DFT results

- ordered In0.4Ga0.6P (space group #160), at 6 GPa: PBEsol calculated band gap 0.94 eV [experiment: In0.4Ga0.6P (alloy, F-43m): band gap 1.85 eV (approximate; 30-35 nm film made by In ion implantation of GaP(111) and annealing)]
- ordered W0.5Mo0.5Se2, sheet, -1.2% biaxial strain in its plane: PBEsol electron affinity 3.71 eV
- IrCoNi2Si8 (space group #10): PBE formation energy -0.43 eV/atom
- CdPb3O4, sheet, +1.6% biaxial strain in its plane: LDA electron affinity 2.96 eV
- C40 chromium disilicide, +3% uniaxial strain along [0001]: PBE (remark: without LO-TO splitting) highest zone-center phonon 447 cm-1 [experiment: unstrained CrSi2 (P6422): highest zone-centre phonon 456 cm⁻¹ (single crystal, 295 K, circularly polarised Raman)]
- K4AlTaCl12 (space group R-3m), +1.6% biaxial strain in the (10-10) plane: PBEsol strain normal to the (10-10) plane -0.892 %
- Al2BN3 (space group P63mc), at 8 GPa: r2SCAN change in volume -3.102 %
- RbNaPb2Cl6 (space group #123): LDA electron effective mass 0.60 m_e
- MoSTe (space group #156), +0.5% biaxial strain in the (0001) plane: rev-vdW-DF2 density of states within about 0.4 eV of the Fermi level 0.125 states/eV per atom
- rhombohedral barium metatitanate, +3% biaxial strain in the (0001) plane: PBE mean electronic relative permittivity 5.199, long-wavelength refractive index (mean over directions) 2.280, birefringence (extraordinary less ordinary index) -0.207 [experiment: BaTiO3 (phase not stated): size of the birefringence 0.061 (single crystal, at 546 nm, melt-grown, ferroelectric phase); unstrained BaTiO3 (P4mm): electronic permittivity 5.8 (square of refractive index); unstrained BaTiO3 (perovskite, P4mm): refractive index 2.4]
- HfMoCN (space group P3m1): PET-OMAD-S (machine-learned potential) formation energy -0.73 eV/atom
- Ta2Se5 (space group Pmm2): PBEsol density of states within about 0.4 eV of the Fermi level 0.427 states/eV per atom